Hg(IO3)2 (mercuric iodate) (space group P21/c) by r2SCAN+rVV10 → volume per atom 15 Å3/atom [experimental value: Hg(IO3)2 (P21): volume = 15.72 Å³/atom (diffraction)]
Ru2AuAl3 (space group P4/mmm) by r2SCAN → volume per atom 14 Å3/atom
Na5TiNb3O12 (space group P3) by r2SCAN → volume per atom 12 Å3/atom
Ba2Mg4Cu11 (space group P-3m1) by r2SCAN → volume per atom 21 Å3/atom
CH5B5 (space group P-1) by r2SCAN+rVV10 → volume per atom 8 Å3/atom
LiAlP2S6 (space group Fdd2) by r2SCAN → volume per atom 22 Å3/atom
CsAl2OF5 (space group I41md) by HSE06 → volume per atom 13 Å3/atom
Li2SrNi2P2 (space group R-3m) by r2SCAN → volume per atom 16 Å3/atom